Crystal  Space group  Case  Theory  Result  measured
tetragonal Co₂HfSi₂  I4/mmm  -  PBEsol+DMFT  largest lasting magnetic moment of any d shell in the paramagnetic regime 0.127 μB; maximum equal-time d-shell moment 1.347 μB; quasiparticle mass enhancement 1.240  -
tetragonal Ag₃Al₃Co₂  P4/mmm  at 7.5 GPa  SCAN+rVV10  net spin moment 0.26 μ_B/atom  -
orthorhombic CMn₂SiZr  Cmcm  spins ferromagnetic  DFT (r2SCAN)  N(E) within ~0.4 eV of EF 0.548 states/eV per atom; degree of spin polarisation around EF 12.85 %; maximum local spin moment 1.898 μB  -
C8H12Cl4N4O2V2  P-1  at 0.5 GPa  HSE06+D3  volume per atom 12.8 Å3/atom  C8H12Cl4N4O2V2 (P-1) at ambient pressure: volume = 13.76 Å³/atom (120 K, diffraction)